When neutral Cu at an interstitial site (Cu_i) in GeS (R3m, No. 160) (32-site supercell, μ_S at the S-rich limit) is calculated with DFT-PBEsol (remark: doubtful), the defect formation enthalpy ΔHf is 1.55 eV. In the lab, Si (Fd-3m) shows a volume of 20.02 Å³/atom (298 K, diffraction). We ran DFT-PBEsol on simple cubic Si and found that its average volume per atom is 15.9 A^3/atom. When a substitutional Ta impurity at the Nb site (Ta_Nb) (site 4 of 4) in Nb4Se7Te (P3m1, No. 156) (site fraction 1/12) is calculated with PBE+D3(BJ) (remark: doubtful), the density of states N(E) averaged over approximately EF ± 0.4 eV is 0.732 states/eV per atom. We ran DFT-PBEsol on a baddeleyite-type TaNO(001) slab (5.1-Å-thick slab) and found that its avg. NN distance rNN is 1.938 Å, its extent of the slab's atomic coordinates along the surface normal is 4.622 Å and its shortest interatomic distance is 1.912 Å. When a CoFeO2(110) slab (P4/mmm, No. 123) (8.5-Å-thick slab) is calculated with DFT-PBEsol (remark: not the ground state), the γ_surf is 0.60 J/m2. We ran PBE+D3(BJ) on a substitutional Cl impurity at the S site (Cl_S) (site 1 of 6) in ReMo3S6Se2 (Cm, No. 8) (doped with 16.7% chlorine) and found that its density of states N(E) averaged over approximately EF ± 0.4 eV is 0.197 states/eV per atom. We ran SevenNet-0 (machine-learned potential) on GaScO3 (R3c, No. 161) and found that its average volume per atom is 11.0 A^3/atom. When Hg4Te3Se (P-43m) is calculated with DFT-PBEsol, the compression modulus is 44 GPa.